We ran PET-OMat-S (machine-learned potential) on TiTa3Si2 (Fmm2) (+1% biaxial strain in the (001) plane) and found that its volume per atom is 16 Å³ per atom. When Ti4Ta4CrMo (No. 2) (-3.6% equibiaxial strain in (001)) is calculated with r²SCAN+SOC, the volume per atom is 16 Å³ per atom. When ordered Au2AgZn0.5Cd0.5 (No. 139) is calculated with TM, the volume per atom is 17 Å³ per atom. We ran hybrid DFT (HSE06) on HfNiCuAl (No. 216) and found that its volume per atom is 14 Å³ per atom. We ran SevenNet-0 (machine-learned potential) on La2RuCu3 (R-3m) and found that its volume per atom is 18 Å³ per atom. When CsTiO6Cl (P312) is calculated with DFT (r2SCAN), the volume per atom is 15 Å³ per atom. As measured, SrZnO2 (Pnma) has a volume of 13.90 Å³/atom (diffraction). When SrZnO2 (P4/mmm) is calculated with WC, the volume per atom is 14 Å³ per atom. We ran DFT (r2SCAN) on TaRh (No. 129) and found that its volume per atom is 16 Å³ per atom. When In2Al2AsSb3 (P3m1) is calculated with DFT (LDA), the volume per atom is 29 Å³ per atom. When Na2GeBr2Cl2 (No. 65) is calculated with hybrid DFT (HSE06), the volume per atom is 28 Å³ per atom. In the lab, BaAg2S2 (P-3m1) shows a volume of 23.97 Å³/atom (diffraction). We ran DFT (r2SCAN) on BaAg2S2 (No. 141) and found that its volume per atom is 27 Å³ per atom. We ran r²SCAN+SOC on HfThCl8 (No. 119) and found that its volume per atom is 25 Å³ per atom. When HfTaCoNi (No. 38) is calculated with SevenNet-0 (machine-learned potential), the volume per atom is 15 Å³ per atom. When YZrB4 (No. 191) (superlattice with 2/2 periodicity) is calculated with r²SCAN+rVV10, the volume per atom is 11 Å³ per atom. When cubic YOH (No. 216) is calculated with hybrid DFT (HSE06), the volume per atom is 12 Å³ per atom. When ordered Ba0.5Ca0.5CuSi (No. 164) is calculated with MACE-MPA-0 (machine-learned potential), the volume per atom is 23 Å³ per atom.